Within hybrid DFT (HSE06), CaAgF5 [#2] is found to have a cell volume per atom of 17 Å3/atom.
Experiment gives ZrFe6Ge6 (P6/mmm) a volume of 13.59 Å³/atom (diffraction). Within DFT (r2SCAN), ZrFe6Ge6 [P6/mmm] is found to have a cell volume per atom of 14 Å3/atom.
LiMgH3 [R3c] was studied in r2SCAN+rVV10, where its incompressibility equals 42 GPa.
Within DFT (r2SCAN), Sr4H7 [P-43m] (remark: the magnetic order is undecided) is found to have a maximum local magnetic moment of 0.03 Bohr magnetons, a magnetization of 0.06 T and an absolute value of the spin polarization at E_F of 69 %.
The (10-2) facet of V3O7(OH) [#11] was studied in r2SCAN+rVV10, where its E_surf equals 0.3 J/m².
the LiGeBO4 (211) surface [#82] was studied in DFT (r2SCAN) (remark: may be polar), where its E_surf equals 1.5 J/m².
chalcopyrite MgSnAs2 [I-42d] was studied in r2SCAN+rVV10, where its cell volume per atom equals 27 Å3/atom.
CaCoC2 [#38] was studied in the RPA on formation and cohesion (on r2SCAN's orbitals), where its RPA atomization energy per atom equals 5.07 eV per atom.
Within DFT (r2SCAN), the PtIn (20-1) surface [#12] is found to have an electron work function of 4.4 eV.
Within hybrid DFT (HSE06), V3Si2O8 [P21/c] is found to have a computed smallest direct band-gap energy E_g,dir of 1.71 eV, a theoretical density of 3.94 g/cc and an energy relative to competing phases of 55 meV atom⁻¹.
Li2BeCl4 [#62] was studied in diffusion Monte Carlo on cohesion (with LDA's fixed nodes, against r2SCAN), where its change in cohesive energy on going from DFT to diffusion QMC equals 0.00 eV per atom.
Within DFT (r2SCAN), Ca3BiO6 [#148] is found to have a net spin moment of 0.1 Bohr magnetons per atom.
Within DFT (r2SCAN), AgZn3 [#187] is found to have a theoretical density of 8.42 g/cc, an energy relative to competing phases of 19 meV atom⁻¹, a cohesive energy (E_coh) of 1.84 eV per atom and a DOS at E_F of 0.23 per eV per atom.
Li2CaSiSe4 [#121] was studied in DFT (r2SCAN), where its incompressibility equals 39 GPa.
BiSc2O2 [#139] was studied in the RPA on formation and cohesion (on r2SCAN's orbitals), where its RPA atomization energy per atom equals 5.80 eV per atom and its E_f (RPA) equals -2.74 eV per atom.
Within r2SCAN+rVV10, PS2 [P21] is found to have a net spin moment of 0.0 Bohr magnetons per atom.
the Sr4Mo3O10 (001) surface [#139] was studied in DFT (r2SCAN), where its electron work function equals 1.6 eV.
Within r2SCAN+rVV10, IrGe4 [#152] is found to have an incompressibility of 127 GPa.
MgCdGe2P4 [#82] was studied in DFT (r2SCAN), where its ΔH_f equals -0.3 eV per atom.
Within DFT (r2SCAN), Ti4Cr2Ge5 [Ibam] is found to have a shear modulus of elasticity of 92 GPa and a tensile modulus of 220 GPa.
Within G0W0 with the Bethe-Salpeter equation (from r2SCAN), GaOF [#92] is found to have a computed optical bandgap at the G0W0/BSE level of 5.46 eV, a lowest G₀W₀-BSE excitation energy at Q = 0 of 5.46 eV and a computed exciton binding energy included in the optical gap of 0.49 eV.
Within spin-polarised G0W0 from HSE06 (with r2SCAN+U's spin-orbit coupling added), spinel MnFe2O4 [#227] is found to have a conduction band edge spin splitting (HSE06+G0W0 with SOC) of 2.06 eV, a G0W0(HSE06) quasiparticle gap including SOC of 2.37 eV and an onset of unoccupied d states measured from E_C (G0W0+SOC, HSE06 starting point) of 0.00 eV.
the C6H14N4 (13-1) surface [#15] was studied in r2SCAN+rVV10, where its E_surf equals 0.1 J/m².
Within DFT (r2SCAN), Rb2LiAsO4 [Cmc21] is found to have a ΔH_f of -1.9 eV per atom.